Ba₃WO₆ in R3̄ was studied in r2SCAN, where its magnetization M equals 0.00 μB per atom.
Within r2SCAN, on the structure from r2SCAN, of the electrons alone, at long wavelengths, Na₃Ag₂Cu(CN)₆ in C2/m is found to have a refractive index n (r2SCAN) of 1.725 and a Δn (r2SCAN) of 0.109.
Within r2SCAN, BaFeSi in P6₃/mmc is found to have a computed band-gap energy of 0.08 eV.
Within r2SCAN+D4, C₄H₁₀TeS₂Br₄ in P1 is found to have an atomic volume of 16.1 Å³/atom. Experiment gives it a volume of 15.81 Å³/atom (120 K, diffraction).
KTl2Ag3S3 in R-3c was studied in r2SCAN+rVV10, where its magnetization M equals 0.00 μB per atom.
Ru2ZrIn in Fm-3m (compare: mixture) was studied in BEEF-vdW, where its formation energy calculated with the BEEF-vdW functional equals -0.378 eV per atom, its σ(ΔEf) over the BEEF-vdW ensemble equals 0.068 eV per atom, its spread in the energy relative to the mixture of competing phases equals 23 meV atom⁻¹ and its proportion of ensemble members predicting it to be more stable than the competing-phase mixture equals 13 %.
Mn₆CuSb₆ in P6̄2m was studied in r2SCAN, where its atomic volume equals 20.7 Å³/atom.
Within r2SCAN, Ge5P4 in C2/m is found to have an atomic volume of 24.2 Å³/atom.
Dy₂CuGe₄O₁₂ in P1̄ was studied in r2SCAN (remark: 4f moments left out; the magnetic order is undecided), where its magnetization M equals 0.05 μB per atom.
Within r2SCAN, CaMn₃C₄ in P4̄3m is found to have a maximum magnetic moment on an individual atom of 2.44 μB, a magnetisation μ0M of 0.81 T, a Fermi-level spin polarization magnitude of 93 % and a min(E_non-FM) − EFM of 97.3 meV per magnetic atom.
Within PBE, Co₂Be₇Si₂ in R3m is found to have a density ρ of 4.05 g/cc, a signed distance to the hull of all other phases (positive above) of 33 meV atom⁻¹ and a crystal binding energy relative to isolated atoms of 4.31 eV per atom.
Within r2SCAN+rVV10, EuGaCl₃ in Cmcm is found to have an atomic volume of 26.9 Å³/atom.
Tl₂Sn₂S₃ in C2/c was studied in r2SCAN, where its formation energy equals -0.48 eV per atom.
RbV2HSe2 in P4/mmm was studied in HSE06, where its magnetization M equals 0.00 μB per atom.
HT-CuCN in R3m was studied in r2SCAN, where its atomic volume equals 16.3 Å³/atom.
Ba₃Si₂As₄ in C2/c was studied in r2SCAN+rVV10, where its density ρ equals 4.69 g/cc, its signed distance to the hull of all other phases (positive above) equals -10 meV atom⁻¹ and its crystal binding energy relative to isolated atoms equals 4.17 eV per atom.
Within r2SCAN, Zn₃Se₃·8H₂O in P2₁ is found to have a formation energy of -0.98 eV per atom.
Within r2SCAN+U, Sr4NiTaO8 in P4/nmm is found to have a formation energy of -2.87 eV per atom.
Within HSE06, AgBiTeI2 in P3m1 is found to have a computed minimum direct energy gap of 1.03 eV.
LaAcUO₆ in P3m1 was studied in r2SCAN, where its G-modulus equals 56 GPa and its modulus of elasticity in tension equals 151 GPa.
KMgAs in P4/nmm was studied in HSE06, where its computed band-gap energy equals 1.94 eV.
Within r2SCAN+rVV10, RbFe₂TaS₄ in Cm is found to have a density ρ of 3.81 g/cc, a signed distance to the hull of all other phases (positive above) of 121 meV atom⁻¹ and a crystal binding energy relative to isolated atoms of 4.82 eV per atom.
KGeP in P4̄3m was studied in HSE06, where its computed band-gap energy equals 1.34 eV.
Cs₂SiAs₂ in Ibam was studied in r2SCAN, where its magnetization M equals 0.00 μB per atom.